Simulation summary

Compound & Symmetry & Case & Functional & Remark & Result & experimental value \\
\hline
eta2-AlCu & C2/m & (100) surface, 11.0 Å film & EAM (force field) & - & surface formation energy 1.6 J/m2 & - \\
cubic Ga₂Cu(110) surface & Fm-3m & 6.1 Å slab & DFT-PBEsol & - & DOS within ~0.2 eV of E_F 0.422 states/eV per atom & - \\
L11 NiCu & R-3m & neutral Ni vacancy, 32-atom cell & DFT (LDA) & doubtful & DOS within ~0.4 eV of E_F 0.929 states/eV per atom; spin polarization ratio near the Fermi energy -9.68 % & - \\
rhombohedral Sc₂CSe(11-20) surface & R3m & 5.7 Å slab & PBE0 & - & electron affinity χ 2.2 eV & - \\
hexagonal PdNiSi(10-10) surface & P-62m & 5.3 Å slab & DFT-PBE & - & ⟨d_NN⟩ 2.332 Å; extent of the slab's atomic coordinates along the surface normal 3.966 Å; shortest interatomic distance 2.283 Å & - \\
alpha-LiAlSi₂O₆ & - & - & DFT-PBEsol & - & mass density 3.149 g/cm3; ⟨d_NN⟩ 1.688 Å; a 9.533 Å; b-axis lattice constant 8.394 Å; c-axis lattice parameter 5.235 Å; conventional unit cell angle β 110.4 deg & density 3.18 g/cm³ (spodumene, natural gem), a = 9.465, b = 8.393, c = 5.219 Å (single crystal, single-crystal XRD at ambient pressure, on the paper's own axes) \\
orthorhombic Cu₂SO₄ & Fddd & 2D sheet, N = 2 layers & r²SCAN+D3(BJ) & - & ⟨d_NN⟩ 1.594 Å; thickness t measured between outermost atomic centres 5.378 Å; avg. interlayer spacing 3.568 Å & - \\
rhombohedral PdNi(10-10) surface & R-3m & 4.6 Å slab & DFT (LDA) & - & ⟨d_NN⟩ 2.400 Å; extent of the slab's atomic coordinates along the surface normal 3.401 Å; shortest interatomic distance 2.338 Å & - \\
CaMgSi2O6 & R-3 & - & DFT-PBEsol & - & electron effective mass 0.54 m_e & - \\
monoclinic Zr₂SnPtS₈ & C2/m & 2D sheet, number of layers: 1 & r²SCAN+D3(BJ) & - & ionisation energy 6.7 eV & - \\
rhombohedral PbZnS₂(11-20) surface & R3m & 7.8 Å slab & HSE06@PBE & - & theoretical minimum vertical band gap 2.733 eV & - \\
monoclinic Li₂Si₂O₅ & P2 & B at the Si position, substituted fraction x = 1/8 & DFT-PBE & - & a 5.861 Å; b-axis lattice constant 4.794 Å; c-axis lattice parameter 7.851 Å; average distance from the dopant site to its 4 nearest neighbors 1.482 Å; change in average atomic volume -2.477 % & - \\
cubic CsKAgInCl₆ & F-43m & - & DFT-PBEsol & doubtful & directional harmonic mean hole mass ⟨1/m_h*⟩⁻¹ 0.594 m_e & - \\
orthorhombic SrSi(100) surface & Cmcm & 9.4 Å slab & PBE+D4 & - & vacuum work function 3.2 eV & - \\
Ge3C & P3m1 & (11-20) surface, 7.2 Å film & DFT-PBE & - & ionisation energy 4.4 eV & - \\
t-HfO₂(100) surface & - & 3.6 Å slab & RPBE & - & ionisation energy 6.0 eV & - \\